DFT results

| Compound | Space group | System | Theory | Result | experiment |
|---|---|---|---|---|---|
| ilmenite-type ZnSnO3 | R-3 | Bi substituting for Sn, 1 in 8 | LDA | calculated largest energy gap near the Fermi level 0.676 eV; calculated highest occupied to lowest unoccupied eigenvalue gap 0.000 eV | undoped ZnSnO3 (R-3): optical gap = 3.7 eV (at an unstated temperature, by optical absorption) |
| L10 VIr | - | neutral iridium vacancy defect, biaxially strained by +0.75% in the (001) plane, supercell of 32 atoms, iridium-rich | PBEsol | E_form 3.4 eV | - |